## hexagonal gadolinium oxide [No. 164]
CHGNet 0.3.0 (machine-learned potential) results
average volume per atom: 15 Å³/atom
observed: Gd2O3 (Ia-3): volume = 15.70 Å³/atom (diffraction)

## cubic ZnLa [No. 221]
PBE+rVV10L results
average volume per atom: 26 Å³/atom
observed: volume = 26.37 Å³/atom (diffraction)